Calculations on the (0001) ScSiSe3 surface [R-3] with r²SCAN+rVV10 yield an ionization potential (IP) of 6.5 eV.

Calculations on LiCaLaWO6 [P-1] with DFT (r2SCAN) yield a G-modulus of 54 GPa and an E-modulus of 138 GPa.

With DFT (r2SCAN), we obtain for OsRuLaSi2 [P4/nmm] an average volume per atom of 18 Å³/atom.

Calculations on the (11-20) BeB2O4 surface [R-3] with DFT (r2SCAN) yield a surface energy σ of 1.3 J/m2.

With DFT (r2SCAN), we obtain for La4Ir11 [P-3m1] a K_0 of 189 GPa.

Calculations on a neutral N vacancy (V_N) in WC-type NbN with DFT (r2SCAN) yield a total magnetic moment difference (cell with one vacancy minus perfect cell) of 0.00 μB.

Calculations on TlIn7P8S32 [P2] with HSE06+D3 yield a formation energy from the elements of -0.4 eV atom⁻¹.

Calculations on ScAg3Sb2S6 [P-31c] with r²SCAN+rVV10 yield a formation energy from the elements of -0.6 eV atom⁻¹.

With DFT (r2SCAN), we obtain for AuPtMn [Imm2] a formation energy from the elements of -0.4 eV atom⁻¹.

Calculations on Ta4Sr5O15 [P-3m1] with r²SCAN+rVV10 yield a magnetization M of 0.0 Bohr magnetons per atom.

With DFT (r2SCAN), we obtain for NbHf5Sc2N8 [I4/mmm] an average volume per atom of 11 Å³/atom.

Calculations on the (111) surface of Pd2ZnAl [Fm-3m] with DFT (r2SCAN) yield a surface energy σ of 1.6 J/m2.

Calculations on Ta6MgS3 [I4/mmm] with r²SCAN+rVV10 yield a formation energy from the elements of -0.7 eV atom⁻¹.

With r²SCAN+rVV10, we obtain for the (170) surface of Mg2In3 [Cmmm] a work function Φ of 4.0 eV.

With DFT (r2SCAN), we obtain for the (001) AlOs2Fe2Ti2Sb surface [P-4m2] (no spin) a surface energy σ of 2.8 J/m2.

Calculations on rock-salt YN [Fm-3m] with hybrid DFT (HSE06) yield a computed minimum direct energy gap of 1.56 eV and a computed band gap with SOC of 1.07 eV. Experimentally, it has a smallest direct gap of 1.45 eV (powder, optical absorption edge) and a band gap of 1.5 eV.